Relaxed structures from a DFT study of vanadium (V, which isn't a vacancy) on Sr's site in SrTiO3 (Pm-3m)

They can include metastable forms and reference structures, such as a clean host or a free molecule. Learned potentials proposed many of the starting structures, and made any amorphous part.

A periodic cell (36 O, 11 Sr, 12 Ti and 1 V atoms, charge -1, net moment 2 μB), relaxed in DD-RSH-CAM with forces of up to 0.13 eV/Å left:
60
Lattice="3.9067 7.8133 3.9067 3.9067 3.9067 -7.8133 -3.9067 7.8133 -3.9067" pbc="T T T"
Ti 1.885 9.754 -9.792
Ti 1.874 13.619 -9.78
O 0.045 9.703 -9.651
O 1.98 11.746 -9.69
Sr 3.865 7.797 -7.831
O 2.051 9.752 -7.784
Sr -0.037 11.704 -7.826
Sr 3.856 11.714 -7.823
O 1.963 13.715 -7.795
Sr 3.872 15.623 -7.825
O 2.062 5.908 -7.734
O -1.841 7.826 -5.946
Ti 5.806 9.704 -5.863
O 0.03 9.824 -5.924
Ti 1.889 9.757 -5.87
O 2.022 11.728 -5.88
Ti 1.929 13.655 -5.865
O 3.902 13.731 -5.861
Ti 5.838 13.688 -5.87
O 0.052 5.814 -5.849
Ti 1.898 5.892 -5.846
O 3.955 5.953 -5.805
O 1.911 7.817 -5.803
Ti -2.024 9.749 -5.814
O 3.945 9.689 -5.779
O 0.021 13.632 -5.827
O 1.917 15.643 -5.826
O 5.854 11.642 -5.715
O 1.92 2.026 -3.936
O 1.997 5.772 -3.912
O -1.926 5.88 -3.926
Sr -0.079 7.821 -3.889
Sr 3.868 7.791 -3.891
O 6.059 9.719 -3.901
O -1.863 9.778 -3.909
O 1.918 9.813 -3.93
Sr -0.038 11.718 -3.907
Sr 3.718 11.719 -3.893
V 6.819 11.741 -3.925
O 2.004 13.661 -3.917
Sr 3.863 15.618 -3.908
O 3.962 9.818 -2.055
O 5.967 11.718 -2.08
O 0.046 13.691 -2.051
O 0.051 1.925 -1.972
O -1.86 3.994 -1.996
O 0.047 5.935 -1.992
Ti 1.906 5.861 -1.959
O 2.034 7.799 -2.036
O -1.864 11.722 -1.974
O 1.949 11.727 -1.951
O 1.929 3.908 -1.913
O 0.038 9.727 -1.929
Ti 5.817 9.721 -1.92
Ti 1.896 9.768 -1.937
Ti 1.868 13.719 -1.925
O 2.024 9.714 -0.087
O 1.922 5.914 0.012
Sr 3.861 7.796 0.011
Sr 3.849 11.733 0

A periodic cell (36 O, 11 Sr, 12 Ti and 1 V atoms, charge -1, net moment 4 μB), relaxed in DD-RSH-CAM with forces of up to 0.13 eV/Å left:
60
Lattice="3.9067 7.8133 3.9067 3.9067 3.9067 -7.8133 -3.9067 7.8133 -3.9067" pbc="T T T"
Ti 1.899 13.61 -9.784
O 1.987 11.774 -9.625
O 2.02 6.143 -7.85
O -1.826 9.931 -7.86
O 1.804 9.687 -7.819
Sr -0.005 11.702 -7.845
O 2.062 13.811 -7.821
Sr 3.901 15.579 -7.817
O 3.908 17.674 -6.115
O 3.923 9.778 -5.976
O 1.993 11.747 -5.968
O 0.099 13.697 -5.977
Ti 1.952 5.818 -5.886
Ti 1.901 9.731 -5.889
Ti 1.918 13.63 -5.874
O 3.952 5.977 -5.789
Ti -1.998 9.755 -5.793
O 0.029 9.812 -5.776
Ti 5.846 13.645 -5.79
O 3.953 13.662 -5.782
O 1.948 7.856 -5.748
O 2.006 15.658 -5.723
O 5.945 11.76 -5.569
O 1.888 5.702 -4.036
O -1.714 5.968 -3.928
Sr 0.007 7.822 -3.914
Sr 3.883 7.801 -3.919
O 5.752 9.635 -3.903
O -1.947 9.712 -3.912
O 2.04 9.902 -3.905
V 7.188 11.084 -3.906
Sr 0.009 11.673 -3.918
Sr 3.84 11.704 -3.893
O 1.841 13.574 -3.885
Sr 3.909 15.592 -3.897
O 5.961 11.759 -2.261
O 1.986 7.852 -2.107
O -1.878 11.767 -2.089
O 3.94 13.655 -2.102
O 2.048 15.664 -2.111
Ti -1.932 5.849 -2.012
Ti 1.964 5.854 -1.966
O 0.038 9.778 -2.011
Ti 5.828 9.698 -1.892
Ti 1.918 9.751 -1.943
O 3.942 9.813 -1.859
Ti 1.944 13.699 -1.918
O 1.982 3.904 -1.833
O -0.074 5.884 -1.823
O 1.942 11.747 -1.831
O 0.04 13.784 -1.696
Sr -0.014 3.893 -0.035
Sr -0.027 7.81 -0.03
O 1.907 9.618 0.009
Sr 3.88 11.714 0.019
O 2.088 6.053 0.092
Sr 3.907 7.809 0.075
O 3.954 9.836 1.834
O 1.933 11.767 1.8
Ti 1.901 5.792 1.893

A periodic cell (36 O, 12 Sr and 12 Ti atoms), relaxed in HSE06:
60
Lattice="3.9067 7.8133 3.9067 3.9067 3.9067 -7.8133 -3.9067 7.8133 -3.9067" pbc="T T T"
Ti 1.93 9.743 -9.77
Ti 1.931 13.656 -9.774
O 0.045 9.717 -9.708
O 1.936 11.729 -9.74
O 1.931 5.894 -7.82
Sr 3.9 7.806 -7.817
O 2.048 9.743 -7.812
Sr -0.007 11.709 -7.821
Sr 3.894 11.707 -7.815
O 1.933 13.705 -7.815
Sr 3.9 15.617 -7.813
Sr 3.904 19.519 -7.814
O 2.053 3.917 -5.893
Ti 1.937 5.836 -5.857
O 3.95 5.925 -5.917
O -1.857 7.816 -5.889
Ti 1.93 9.745 -5.86
Ti 5.841 9.743 -5.86
Ti -1.974 9.77 -5.863
O 0.041 9.829 -5.917
O 2.058 11.728 -5.887
Ti 1.932 13.648 -5.867
Ti 5.841 13.649 -5.852
O 3.951 13.742 -5.921
O 0.044 5.807 -5.803
O 1.935 7.82 -5.832
O 3.955 9.71 -5.802
O 5.842 11.731 -5.838
O 0.045 13.612 -5.804
O 1.936 15.637 -5.835
O 1.926 1.985 -3.909
O 2.044 5.829 -3.908
O -1.975 5.891 -3.907
Sr -0.01 7.807 -3.911
Sr 3.894 7.802 -3.907
O -1.863 9.737 -3.908
O 5.959 9.745 -3.912
O 1.931 9.794 -3.912
Sr -0.01 11.715 -3.909
Sr 3.895 11.706 -3.909
O 2.047 13.651 -3.907
Sr 3.897 15.614 -3.909
O -1.853 3.918 -1.983
O 0.046 5.924 -2.008
Ti 1.93 5.867 -1.956
O 2.058 7.81 -1.985
Ti 5.836 9.744 -1.956
O 3.952 9.83 -2.017
O -1.849 11.724 -1.98
O 0.047 13.737 -2.011
Ti 1.935 13.676 -1.961
O 0.038 1.898 -1.898
O 1.934 3.903 -1.926
O 0.044 9.707 -1.899
Ti 1.93 9.767 -1.943
O 1.936 11.72 -1.931
O 1.934 5.889 -0.002
Sr 3.9 7.804 -0.003
O 2.046 9.743 -0.009
Sr 3.897 11.714 0.001

A periodic cell (36 O, 12 Sr and 12 Ti atoms), relaxed in DD-RSH-CAM:
60
Lattice="3.9067 7.8133 3.9067 3.9067 3.9067 -7.8133 -3.9067 7.8133 -3.9067" pbc="T T T"
Ti 1.935 9.749 -9.776
Ti 1.929 13.656 -9.763
O 1.959 11.739 -9.708
O 2.001 5.931 -7.813
Sr 3.89 7.802 -7.815
O 1.924 9.728 -7.808
O -1.904 9.835 -7.812
Sr -0.016 11.703 -7.813
Sr 3.892 11.709 -7.814
O 2.002 13.744 -7.812
Sr 3.893 15.616 -7.816
Ti 1.93 5.832 -5.859
Ti 1.929 9.74 -5.864
Ti 5.836 9.748 -5.86
Ti -1.979 9.756 -5.86
O 3.925 9.776 -5.897
O 1.974 11.746 -5.913
Ti 1.927 13.647 -5.863
O 0.014 13.681 -5.901
Ti 5.832 13.655 -5.855
O 3.922 17.59 -5.896
O 3.92 5.884 -5.817
O 1.96 7.836 -5.802
O 0.017 9.79 -5.818
O 5.867 11.739 -5.804
O 3.922 13.696 -5.821
O 1.961 15.65 -5.804
O 1.923 5.819 -3.906
O -1.903 5.93 -3.902
Sr -0.012 7.808 -3.908
Sr 3.889 7.804 -3.905
O -1.986 9.724 -3.905
O 5.832 9.727 -3.906
O 2.002 9.836 -3.904
Sr -0.02 11.707 -3.906
Sr 3.89 11.705 -3.907
Sr 7.796 11.708 -3.907
O 1.922 13.633 -3.906
Sr 3.891 15.615 -3.907
Ti 1.93 5.851 -1.951
O 1.972 7.827 -2.008
Ti 5.84 9.739 -1.951
O 0.014 9.773 -1.991
Ti 1.931 9.758 -1.956
O 5.88 11.744 -2.008
Ti 1.93 13.664 -1.958
O 3.92 13.682 -1.991
O 1.974 15.643 -2.007
O 1.958 3.926 -1.896
O 0.014 5.881 -1.91
O 3.923 9.788 -1.914
O 1.959 11.736 -1.898
O 0.017 13.694 -1.913
O 2.001 5.926 -0.001
Sr 3.886 7.806 -0.001
O 1.924 9.724 0
Sr 3.891 11.707 0
O 1.973 3.927 1.898
O 3.924 9.774 1.915
O 1.973 11.74 1.901

A periodic cell (36 O, 11 Sr, 12 Ti and 1 V atoms, charge +2, atomic moments summing to 0.9 μB), relaxed in r2SCAN with forces of up to 0.11 eV/Å left:
60
Lattice="3.9067 7.8133 3.9067 3.9067 3.9067 -7.8133 -3.9067 7.8133 -3.9067" pbc="T T T"
O 1.313 11.692 -10.401
Ti 1.912 13.759 -9.806
O 1.94 9.997 -7.851
O 1.949 13.43 -7.877
Sr -0.037 11.701 -7.81
Sr 3.915 15.426 -7.801
V 4.159 18.498 -7.556
O 1.831 15.635 -6.056
O 1.825 7.865 -6.006
O 5.707 11.742 -6.004
O 3.92 17.409 -5.985
Ti 2.018 5.792 -5.89
Ti 5.854 9.802 -5.861
O 0.003 9.922 -5.883
O -0.002 13.558 -5.908
Ti 1.97 13.614 -5.907
O 3.893 13.791 -5.853
O 3.892 6.107 -5.81
O -1.783 7.843 -5.765
Ti -1.981 9.699 -5.793
Ti 1.901 9.735 -5.812
O 3.969 9.661 -5.764
O 2.053 3.935 -5.694
O 2.091 11.732 -5.722
Sr 0.017 11.704 -3.977
O 1.93 6.009 -3.904
Sr 0.003 7.794 -3.944
Sr 3.836 7.796 -3.889
O 1.904 9.659 -3.907
O -1.904 10.01 -3.917
O 6.146 10.1 -3.857
Sr 3.961 11.703 -3.908
O 5.804 13.616 -3.901
O 1.869 13.796 -3.904
Sr 3.894 15.579 -3.894
O 1.978 17.474 -3.94
O 1.801 3.958 -2.069
O 1.749 11.727 -2.067
Ti 2.001 5.832 -2.007
O -0.036 6.095 -1.965
O -0.065 9.521 -1.957
O 3.909 9.895 -2.033
Ti 1.999 13.622 -2.029
Ti -1.851 5.731 -1.854
Ti 1.907 9.71 -1.935
Ti 5.785 9.712 -1.904
O 3.869 13.557 -1.925
O -1.795 3.924 -1.798
O 2.096 7.826 -1.825
O -1.775 11.731 -1.78
O 0.046 14.016 -1.664
Sr 0.034 3.871 0.033
Sr 0.034 7.805 0.032
O 1.956 9.88 -0.011
Sr 3.916 11.674 -0.006
O 1.827 13.507 0.012
O 2.052 5.761 0.067
Sr 3.905 7.796 0.051
O 3.912 9.699 1.898
Ti 2.016 9.675 2.015
